First-principles data

We ran DFT (r2SCAN) on Ni2InBi [Pmn2_1] (+1.2% uniaxial strain parallel to [010]) and found that its mean density of states in a window of roughly ±0.2 eV centred on E_F is 0.561 states/eV per atom.
When cubic LaTiO3 (+2.4% (001) biaxial strain) is calculated with optB88-vdW, the mean density of states in a window of roughly ±0.2 eV centred on E_F is 0.453 states/eV per atom and the average in-plane stress (tensile positive) is 7.590 GPa.
We ran WC on WMoN [R3m] (under 6 GPa) and found that its mean density of states in a window of roughly ±0.2 eV centred on E_F is 0.540 states/eV per atom and its average electron speed at the Fermi level is 4.113 10⁵ m/s.
When ScTaFe2 [Fm-3m] is calculated with DFT (r2SCAN) (remark: doubtful), the mean density of states in a window of roughly ±0.2 eV centred on E_F is 0.173 states/eV per atom and the average electron speed at the Fermi level is 3.222 10⁵ m/s.
When Ca2FeSnO6 [P4/mmm] (at the lattice parameters of Sr2FeSnO6) is calculated with DFT (PBEsol) (remark: doubtful), the mean density of states in a window of roughly ±0.2 eV centred on E_F is 0.107 states/eV per atom and the spin polarization ratio near the Fermi energy is -15.10 %.
When Pb3HgVP4 [P-43m] (under 6 GPa) is calculated with SCAN (remark: doubtful), the mean density of states in a window of roughly ±0.2 eV centred on E_F is 0.448 states/eV per atom.
We ran DFT (r2SCAN) on C15 TaCo2 (remark: doubtful: the average over energy may be far from the value at the Fermi level itself, and can even change the other way) and found that its mean density of states in a window of roughly ±0.2 eV centred on E_F is 0.758 states/eV per atom and its spin polarization ratio near the Fermi energy is 23.45 %.
When Ag6GaBi [Pmm2] (-2.25% (001) biaxial strain) is calculated with DFT (PBEsol), the mean density of states in a window of roughly ±0.2 eV centred on E_F is 0.292 states/eV per atom and the average in-plane stress (tensile positive) is -2.666 GPa.
We ran DFT (PBEsol) on Fe2Co3Ni3 [P4mm] and found that its mean density of states in a window of roughly ±0.2 eV centred on E_F is 0.812 states/eV per atom, its spin polarization ratio near the Fermi energy is -52.84 % and its maximum site-projected spin moment is 2.690 μB.
When VS2 [P-3m1] is calculated with DFT (LDA), the mean density of states in a window of roughly ±0.2 eV centred on E_F is 0.694 states/eV per atom and the average electron speed at the Fermi level is 3.395 10⁵ m/s.
We ran WC on FeMn3 [Pm-3m] (remark: doubtful) and found that its mean density of states in a window of roughly ±0.2 eV centred on E_F is 1.542 states/eV per atom and its average electron speed at the Fermi level is 2.976 10⁵ m/s.
When Li2Ag4ZnPb [R-3m] (-3.6% (0001) biaxial strain) is calculated with RPBE+D3+SOC, the mean density of states in a window of roughly ±0.2 eV centred on E_F is 0.290 states/eV per atom.
We ran DFT (PBE) on BaIn2SnO6 [P4/mmm] and found that its mean density of states in a window of roughly ±0.2 eV centred on E_F is 0.872 states/eV per atom.
When D022 TiAl3 [I4/mmm] is calculated with DFT (PBEsol), the mean density of states in a window of roughly ±0.2 eV centred on E_F is 0.431 states/eV per atom and the average electron speed at the Fermi level is 4.633 10⁵ m/s.
When AuGa3 [Amm2] (+4.5% [010]/[100] shear strain) is calculated with DFT (PBE), the mean density of states in a window of roughly ±0.2 eV centred on E_F is 0.398 states/eV per atom, the average electron speed at the Fermi level is 10.01 10⁵ m/s, the E_strained − E_unstrained is 1.342 meV atom⁻¹ and the shear stress is 0.676 GPa.
We ran DFT (r2SCAN) on Heusler ScCu2In [Fm-3m] and found that its mean density of states in a window of roughly ±0.2 eV centred on E_F is 0.355 states/eV per atom and its average electron speed at the Fermi level is 6.433 10⁵ m/s.
We ran DFT (PBE) on Ca2CuFeO4 [P4/mmm] and found that its mean density of states in a window of roughly ±0.2 eV centred on E_F is 0.395 states/eV per atom, its spin polarization ratio near the Fermi energy is -53.46 % and its maximum site-projected spin moment is 2.616 μB.
When SnCd3Se2Te2 [C2/m] (on the lattice of SnGe3Se2Te2) is calculated with DFT (PBE), the mean density of states in a window of roughly ±0.2 eV centred on E_F is 0.127 states/eV per atom.
We ran WC on W2Mo5 [C2/m] (-1% uniaxial strain parallel to [001]) and found that its mean density of states in a window of roughly ±0.2 eV centred on E_F is 0.568 states/eV per atom, its E_strained − E_unstrained is 1.654 meV atom⁻¹ and its uniaxial stress (tension positive) is -3.466 GPa.
When CrFeCl4 [Cm] is calculated with DFT (PBE), the mean density of states in a window of roughly ±0.2 eV centred on E_F is 0.521 states/eV per atom, the spin polarization ratio near the Fermi energy is -60.69 % and the maximum site-projected spin moment is 3.520 μB.
When NbMnSi [P-62m] (+3% (0001) biaxial strain) is calculated with DFT (PBEsol), the mean density of states in a window of roughly ±0.2 eV centred on E_F is 0.872 states/eV per atom, the spin polarization ratio near the Fermi energy is 60.82 %, the maximum site-projected spin moment is 0.683 μB, the E_strained − E_unstrained is 19.05 meV atom⁻¹ and the average in-plane stress (tensile positive) is 6.920 GPa.
When a sheet of TaSnS3Se is calculated with PW91, the mean density of states in a window of roughly ±0.2 eV centred on E_F is 0.367 states/eV per atom.
We ran PW91 on AuAlTe2 [R-3m] and found that its mean density of states in a window of roughly ±0.2 eV centred on E_F is 0.457 states/eV per atom and its average electron speed at the Fermi level is 7.168 10⁵ m/s.
When GeZnSSe [Amm2] is calculated with r²SCAN+rVV10, the mean density of states in a window of roughly ±0.2 eV centred on E_F is 0.280 states/eV per atom and the average electron speed at the Fermi level is 4.543 10⁵ m/s.
When Ti2TaVC4 [C2/m] (-4.5% (001) biaxial strain) is calculated with DFT (PBE), the mean density of states in a window of roughly ±0.2 eV centred on E_F is 0.345 states/eV per atom.
When LaMnZn2 [P4/mmm] (-3% uniaxial strain along [100]) is calculated with DFT (PBE), the mean density of states in a window of roughly ±0.2 eV centred on E_F is 0.775 states/eV per atom, the spin polarization ratio near the Fermi energy is -9.30 % and the maximum site-projected spin moment is 3.327 μB.
We ran DFT (PBEsol) on hcp Zn [P6_3/mmc] and found that its mean density of states in a window of roughly ±0.2 eV centred on E_F is 0.194 states/eV per atom.
When PtGe2Se3 [Immm] is calculated with DFT (r2SCAN), the mean density of states in a window of roughly ±0.2 eV centred on E_F is 0.345 states/eV per atom.
When Ta2NbN3 [Cm] (-2% (001) biaxial strain) is calculated with DFT (PBE), the mean density of states in a window of roughly ±0.2 eV centred on E_F is 0.049 states/eV per atom, the E_strained − E_unstrained is 20.25 meV atom⁻¹ and the average in-plane stress (tensile positive) is -15.29 GPa.
We ran PW91 on AuNiSeTe [R3m] (under 12 GPa) (remark: doubtful: the average over energy may be far from the value at the Fermi level itself, and can even change the other way) and found that its mean density of states in a window of roughly ±0.2 eV centred on E_F is 0.536 states/eV per atom.
We ran DFT (r2SCAN) on CoNi3 [P6_3/mmc] and found that its mean density of states in a window of roughly ±0.2 eV centred on E_F is 1.268 states/eV per atom, its spin polarization ratio near the Fermi energy is -80.07 % and its maximum site-projected spin moment is 2.030 μB. Experiment gives CoNi3 (alloy, Fm-3m) an ordered moment of 1.9 μB (for Co, neutron diffuse scattering).
When SrAl4 [I4/mmm] is calculated with revPBE, the mean density of states in a window of roughly ±0.2 eV centred on E_F is 0.252 states/eV per atom.